## AgIn<sub>4</sub> (space group P-6m2)
SevenNet-l3i5 (machine-learned potential) results
formation enthalpy: 0.0 eV per atom

## Ba3Ti2SnO9 (space group Amm2)
DFT (PBE) results
remark: doubtful
reciprocal of the direction-averaged inverse hole effective mass: 1.304 m0

## MgZnSeTe (space group R3m)
PET-OMat-S (machine-learned potential) results
isotropic shear modulus μ (Hill approximation): 18.37 GPa
aggregate Young's modulus Y (VRH): 48.19 GPa
C<sub>11</sub>: 75.45 GPa
C<sub>12</sub>: 32.64 GPa
C<sub>13</sub>: 23.27 GPa
C<sub>33</sub>: 74.82 GPa

## hexagonal Li<sub>3</sub>P
CHGNet 0.3.0 (machine-learned potential) results
lowest zone-center optical phonon frequency (negative if imaginary): 103.4 cm⁻¹

## TaW3Mo3 (space group Cm), -0.5% biaxial strain in the (001) plane
SevenNet-0 (machine-learned potential) results
strain-induced change in total energy: 0.632 meV/atom
average of the two in-plane principal stresses (tension taken as positive): -1.286 GPa

## Si5Ge3 (space group P-43m), at 2 GPa
DFT-LDA results
lowest zone-center optical phonon frequency (negative if imaginary): 94.76 cm⁻¹

## Pt<sub>5</sub>InP (space group P4/mmm), -1% (110) biaxial strain
DFT (PBE) results
calculated energy gap: 0.0 eV

## AlNbO4 (space group P21/c), at 9 GPa
GW (G₀W₀@PBE) results
calculated energy gap: 2.8 eV

## GaAlN2 (space group Pmn21), +3% biaxial strain in the (100) plane, other dimensions held
DFT (PBEsol) results
calculated minimum direct energy gap: 2.321 eV

## GeSiO4 (space group P21), +1.6% biaxial strain in the (001) plane, other dimensions held
HSE06@PBE results
calculated minimum direct energy gap: 6.073 eV

## bcc Co
DFT (PBEsol) results
density of electronic states g(E) within roughly 0.2 eV on either side of the Fermi level: 1.480 states/eV per atom
mean carrier speed at the Fermi energy: 3.204 10⁵ m/s
spin polarization around the Fermi energy: -79.84 %
largest local spin magnetic moment μ<sub>spin</sub>: 1.750 Bohr magnetons
experiment: Co (Im-3m): ordered moment 1.7 μB (film, for Co)

## MnPS<sub>3</sub> (space group C2/m)
DFT-LDA results
net magnetization: 0.0 μ_B/atom